Calculated properties

Mg2TiSiO6 [R3] by PBEsol => ε<sub>s</sub> 13.8
HfAg3C [Pm-3m] by r2SCAN => B<sub>0</sub> 136 GPa
CaMgSi [Pnma] by r2SCAN (remark: doubtful: the gap is so narrow that the bands may be crossed or inverted) => calculated lowest direct bandgap 0.094 eV [measured: band gap 0.26 eV (photoemission)]
zinc-blende ZnTe, ε<sub>biax</sub> = -2% in the (110) plane by PBE => strain energy 6.798 meV/atom, average in-plane stress (tensile positive) -1.791 GPa
FeSe [P63/mmc] by rev-vdW-DF2 => V/N 15.2 A^3/atom [measured: volume 17.06 Å³/atom (diffraction)]
ScGaAlN3 [I4mm] by PBE (remark: doubtful) => mean electronic dielectric constant ε<sub>∞</sub> 9.306, direction-averaged n(0) 3.051
cinnabar-type HgTe, ε<sub>biax</sub> = +1% in the (0001) plane by PBEsol => lowest zone-center optical phonon frequency (negative if imaginary) 34.77 cm-1
t-ZrO<sub>2</sub> by PBEsol => B<sub>0</sub> 191 GPa [measured: ZrO2 (P21/c): bulk modulus 159 GPa (powder, 298 K, synchrotron X-ray diffraction under hydrostatic pressure)]